DFT results

monoclinic FeCoSrO$_4$ in No. 9 by r2SCAN meta-GGA => energy of formation -1.95 eV/atom
monoclinic NbRuAg$_2$O$_6$ in No. 5, double counting: following, kelvin: 600 by PBEsol+DMFT at 600 K => magnetic ions' share of the states at the poorer edge of the gap by DMFT, taken as 0 if there is no gap or a wide band sets it 23 %
LiCuSc2Se4 in R3m by HSE06 hybrid DFT => calculated band gap 1.58 eV
tetragonal NiBa$_3$O$_5$ in No. 140 by r²SCAN+U => volume 17.0 Å³/atom
AuCN in P6mm by HSE06 hybrid DFT => calculated least direct gap 2.02 eV
Mn5Ge3 in P63/mcm by r2SCAN meta-GGA => net moment 1.92 μB/atom; vs expt.: net moment = 1.62 μB/atom (on a bulk sample)
triclinic Li$_2$VPO$_4$F$_2$ in No. 1 by r²SCAN+U (remark: the magnetic order is undecided) => net moment 0.20 μB/atom
tetragonal CoMnThP$_2$ in No. 139, double counting: fixed, kelvin: 600 by PBEsol+DMFT at 600 K with a fixed double counting, paramagnetic => paramagnet's gap by DMFT 0.0 eV, paramagnet's largest lasting local moment along one axis by DMFT 3.1 μB, largest instantaneous local moment along one axis by DMFT 3.34 μB
rock salt MgS in No. 225 by r2SCAN meta-GGA => energy of formation -1.68 eV/atom; vs expt.: formation enthalpy = -346 kJ/mol (298.15 K)
AgF3 in C2/c by r2SCAN meta-GGA => volume 14.5 Å³/atom
tetragonal Co$_2$LuB$_2$ in No. 139 by r2SCAN meta-GGA => density 9.47 g/cm³, energy above competing phases -33 meV/atom, cohesive energy 5.77 eV/atom, states at Fermi level 0.31 per eV per atom
cubic Fe$_4$HfSc in No. 216 by DFT (PBE) => calculated band gap 0.00 eV
tetragonal In$_8$RhSc$_2$ in No. 123 by r2SCAN meta-GGA => volume 22.1 Å³/atom
Cs3NaPd2H4 in Cmcm, gap: HSE06, wavelength: 589, thickness: 500 by r2SCAN meta-GGA => calculated Kane energy of the transition across the least direct gap 0.00 eV
Ag₂BeF₄ (silver beryllium fluoride) in P4̄2m by r2SCAN meta-GGA => volume 16.8 Å³/atom
orthorhombic NbLu$_2$LiO$_6$ in No. 31 by r2SCAN meta-GGA => density 7.11 g/cm³, cohesive energy 6.70 eV/atom